Calculated properties

GaZnCr<sub>4</sub> [P4/nmm, tetragonal] by DFT-r2SCAN (remark: not the ground state; doubtful: the cells may be in different spin or electronic states, so their differences needn't come from the stated change) => volume 12.9 Å^3/atom
Au<sub>2</sub>PdF<sub>5</sub> [C2/m, monoclinic], +2% uniaxial deformation along [100] by rev-vdW-DF2 => strain-induced change in total energy 2.291 meV per atom, applied uniaxial stress (σ > 0 for tension) 2.142 GPa
La<sub>3</sub>Se<sub>4</sub> [R-3m, rhombohedral] by rVV10 => volume 32.1 Å^3/atom; vs experimental value: La3Se4 (I-43d): volume 26.45 Å³/atom (diffraction)
InGaSb2 [P4/mmm], +3% uniaxial strain along [110] by DFT-r2SCAN (remark: doubtful: the k-mesh, or the interpolation on it, may be too coarse) => strain-induced change in total energy 7.089 meV per atom, applied uniaxial stress (σ > 0 for tension) 2.517 GPa
ordered Sn<sub>0.25</sub>Si<sub>0.75</sub>O<sub>2</sub> [Immm, orthorhombic], -2.25% strain along [100], no Poisson relaxation by DFT-r2SCAN => direction-averaged hole mass m<sub>h</sub> (harmonic mean) 1.359 m0, strain-induced change in total energy 10.27 meV per atom, applied uniaxial stress (σ > 0 for tension) -16.20 GPa
AlAgMg<sub>2</sub>Te<sub>4</sub> [I-42m, tetragonal], -0.5% equibiaxial strain in (100) by PET-OMAD-S (machine-learned potential) => volume 31.5 Å^3/atom
CoAuO<sub>2</sub> [P6<sub>3</sub>/mmc, hexagonal], -2.25% uniaxial deformation along [0001] by MS-PBEl => strain-induced change in total energy 6.556 meV per atom, applied uniaxial stress (σ > 0 for tension) -8.420 GPa
Mn<sub>4</sub>CaBaAs<sub>4</sub> [Pm, monoclinic], +2% equibiaxial strain in (001) by BEEF-vdW => mean density of states in a window of roughly ±0.2 eV centred on E<sub>F</sub> 0.696 states/eV per atom, spin polarization around the Fermi energy 3.20 %, largest single-site spin moment (m<sub>max</sub>) 3.210 μB
PtRh<sub>2</sub>Mg<sub>6</sub> [P-3m1, trigonal] by SOGGA11 => mean density of states in a window of roughly ±0.2 eV centred on E<sub>F</sub> 0.302 states/eV per atom
ZnCdGeSe<sub>4</sub> [I-4, tetragonal], -3% equibiaxial strain in (001) by DFT-HSE06 => volume 25.2 Å^3/atom
SnZnPb<sub>2</sub>S<sub>4</sub> [Pmm2, orthorhombic] by DFT (LDA) => calculated electronic band gap 0.00 eV
NbLaBa<sub>2</sub>O<sub>6</sub> [Fm-3m, cubic] by DFT-HSE06 => calculated electronic band gap 4.60 eV
GaAgCl<sub>3</sub>Br [P1, triclinic] by DFT-PBEsol => Hill shear modulus 3.07 GPa, VRH Young's modulus 7.91 GPa, ν<sub>H</sub> 0.287, longitudinal acoustic velocity (polycrystalline average) 1.730 km/s, transverse sound velocity v<sub>t</sub> of the polycrystalline aggregate 0.945 km/s
CdLaAu2Zn2 [P-3m1] by SevenNet-l3i5 (machine-learned potential) (remark: without LO-TO splitting) => highest optical phonon frequency at Γ 147 cm⁻¹
ZrSn<sub>2</sub>S<sub>4</sub>Te<sub>2</sub> [P-3m1, trigonal], under 4 GPa by HSEsol => mean density of states in a window of roughly ±0.2 eV centred on E<sub>F</sub> 0.186 states/eV per atom
1T-SiTe<sub>2</sub>, -3% uniaxial deformation along [11-20] by r2SCAN+D3(BJ) => lattice parameter along the a axis 3.800 Å, c 6.758 Å, calculated density 5.703 g cm⁻³, mean NN distance 2.689 Å, distance from silicon to the closest atom in its first coordination shell 2.689 Å, maximum first-shell Si–neighbour separation r<sub>max</sub> 2.727 Å; vs experimental value: unstrained SiTe2 (phase not stated): density 4.39 g/cm³
PtSnMoSe6 [P3m1] by MACE-MPA-0 (machine-learned potential) (remark: doubtful: it includes the strain energy of another functional's geometry) => heat of formation -0.31 eV atom⁻¹
MnSc<sub>3</sub>Mg<sub>2</sub>S<sub>8</sub> [R-3m, rhombohedral], under 3 GPa by LDA+SOC (remark: doubtful: the smearing may have much effect on the result) => net magnetization 0.28 μ_B/atom
Y12AlSn3 [P4/mmm] by MACE-MPA-0 (machine-learned potential) => min. optical phonon freq. at Γ (imag. as negative) 42.31 cm⁻¹
Sc<sub>4</sub>PSeS<sub>2</sub> [P2/m, monoclinic] by DFT (LDA) (remark: doubtful: it includes the strain energy of another functional's geometry) => heat of formation -2.01 eV atom⁻¹
C4H10N2O4 [P212121], -0.5% biaxial strain in the (001) plane by HSE06+D3 => lattice parameter along the a axis 5.571 Å, b 9.479 Å, c 11.74 Å, calculated density 1.609 g cm⁻³, mean NN distance 1.092 Å, distance from hydrogen to the closest atom in its first coordination shell 0.976 Å; vs experimental value: C4H10N2O4 (P212121): a = 5.593, b = 9.827, c = 11.808 Å (diffraction, on the paper's own axes)
MoNbSi<sub>2</sub>C<sub>4</sub> [P3m1, trigonal] by DFT-HSE06 => heat of formation 0.25 eV atom⁻¹
RhZr<sub>3</sub> [Pm-3n, cubic] by MS-B86bl => heat of formation -0.35 eV atom⁻¹
CoUPbBaO<sub>6</sub> [P4/nmm, tetragonal] by TM (remark: doubtful: it includes the strain energy of another functional's geometry) => energy relative to the F-43m ordering 73.92 meV per atom